First-principles data

formula  symmetry  case  method  result  measured
Ga2AlN3  I-4m2  at 10 GPa  r2SCAN  lattice constant a 3.110 Å; cell length c 13.15 Å; density ρ 5.446 g/cm3; average nearest-neighbor distance 1.892 Å; minimum first-shell distance around Al 1.866 Å; longest Al bond length in the first coordination shell 1.866 Å  -
VP4 (vanadium tetraphosphide)  C2/c, monoclinic  -  PBEsol  lattice constant a 5.211 Å; lattice parameter b 10.89 Å; cell length c 5.745 Å; density ρ 3.793 g/cm3; average nearest-neighbor distance 2.235 Å; ∠(a, c) of the conventional cell 110.1 °  a = 5.259, b = 10.997, c = 5.879 Å (structure refinement, on the paper's own axes)
MgCd3SeSTe2  Pm, monoclinic  -  r2SCAN  lattice constant a 7.616 Å; lattice parameter b 4.433 Å; cell length c 7.623 Å; density ρ 4.966 g/cm3; average nearest-neighbor distance 2.630 Å; ∠(a, c) of the conventional cell 109.0 °  -
Sn2GeSi  P-4m2  at 8 GPa  r2SCAN  lattice constant a 4.149 Å; cell length c 5.842 Å; density ρ 5.582 g/cm3; average nearest-neighbor distance 2.530 Å; minimum first-shell distance around Ge 2.552 Å; longest Ge bond length in the first coordination shell 2.552 Å  -
WRu2Ir  Cmcm, orthorhombic  -  r2SCAN  lattice constant a 5.489 Å; lattice parameter b 9.467 Å; cell length c 4.357 Å; density ρ 16.96 g/cm3; average nearest-neighbor distance 2.682 Å  -
ScZrGe2As2  P4mm, tetragonal  -  r2SCAN  lattice constant a 3.697 Å; cell length c 8.383 Å; density ρ 6.252 g/cm3; average nearest-neighbor distance 2.705 Å; average distance from Ge to its 8 nearest neighbors 2.787 Å  -
LaAgMo2O8 (silver lanthanum double molybdate)  I-4, tetragonal  at 20 GPa  r2SCAN  lattice constant a 5.142 Å; cell length c 10.70 Å; density ρ 6.654 g/cm3; average nearest-neighbor distance 1.866 Å; minimum first-shell distance around Ag 2.342 Å; longest Ag bond length in the first coordination shell 2.392 Å  -
AgNaSn2Cl6  R3, rhombohedral  -  HSE06  lattice constant a 7.388 Å; cell length c 19.64 Å; density ρ 3.117 g/cm3; average nearest-neighbor distance 2.612 Å  -